aubertite (CuAl(SO4)2Cl·14H2O): theory against experiment

Volume. Calculations give 9.07 Å³/atom with r2SCAN+rVV10 and 9.07 Å³/atom with r2SCAN+U+rVV10. In the lab it is 9.32 Å³/atom (diffraction).

Density. Calculations give 1.9 g/cm³ with r2SCAN+rVV10 and 1.9 g/cm³ with r2SCAN+U+rVV10. In the lab it is 1.815 g/cm³ (aubertite), 1.82 g/cm³ (aubertite) and 1.83 g/cm³ (aubertite, calculated from X-ray cell).